Calculated properties

Calculations on tetragonal RhPd5 [P4/mmm] ((100) biaxial strain, ε = -1%) with r²SCAN+D3(BJ)-ATM yield a density of states within about 0.2 eV of the Fermi energy of 1.880 states/eV per atom, a strain energy per atom of 2.593 meV atom⁻¹ and an average in-plane stress (tensile positive) of -2.821 GPa.

Calculations on rock-salt CdS ((110) biaxial strain, ε = +0.5%) with PBEsol yield an average volume per atom of 20 Å³ per atom. Measurements on unstrained CdS (F-43m) find a volume of 24.81 Å³/atom (diffraction).